First-principles data

magnesium dibromide (MgBr2) (P-3m1) was studied in r²SCANh, where its ΔHf equals -1.8 eV per atom. In the lab, it shows a formation enthalpy of -524.3 kJ/mol (hexagonal, 298 K). Within r2SCAN, full-Heusler Fe2MnSi is found to have a ΔHf of -0.2 eV per atom. cubic perovskite potassium metaniobate was studied in r2SCAN, where its ΔHf equals -2.8 eV per atom. When KNbO3 (orthorhombic perovskite, Amm2) is measured, the formation enthalpy is -1336 kJ/mol (powder, 298 K, oxide melt solution calorimetry with thermochemical cycle). Within r²SCAN+D3, K3Mo10O30 (C2/m) is found to have a ΔHf of -2.2 eV per atom. Be4B (P4/nmm) was studied in rVV10, where its ΔHf equals 0.0 eV per atom. In experiments on it, the formation enthalpy is -18.8 kcal/mol (298 K). Within B3LYP, CsCdInTe3 (C2/c) is found to have a ΔHf of -0.9 eV per atom. Within PET-OMATPES (a learned potential that was trained on r²SCAN), at its own relaxed structure and not DFT's, CaF2 (Fm-3m) is found to have a ΔHf of -4.2 eV per atom. As measured, CaF2 (Fm-3m) has a formation enthalpy of -1220 kJ/mol (298 K). α-indium monochloride (P213) was studied in r2SCAN, where its ΔHf equals -1.0 eV per atom. As measured, it has a formation enthalpy of -0.965 eV/atom (298 K). Within BEEF-vdW, K4Ge(P2S6)2 (C2/c) is found to have a ΔHf of -0.7 eV per atom. rock-salt baria was studied in PET-OMATPES (a learned potential that was trained on r²SCAN), at its own relaxed structure and not DFT's, where its ΔHf equals -2.8 eV per atom. When BaO (Fm-3m) is measured, the formation enthalpy is -553.5 kJ/mol (NaCl type, 298 K). Within HSE06, rutile nickelous fluoride (P42/mnm) is found to have a ΔHf of -2.5 eV per atom. Experiment gives it a formation enthalpy of -2.28 eV/atom (298 K). Within vdW-DF2, spinel disilver tungstate is found to have a ΔHf of -1.6 eV per atom. Measurements on Ag2WO4 (phase not stated) find a formation enthalpy of -221.2 kcal/mol (298 K).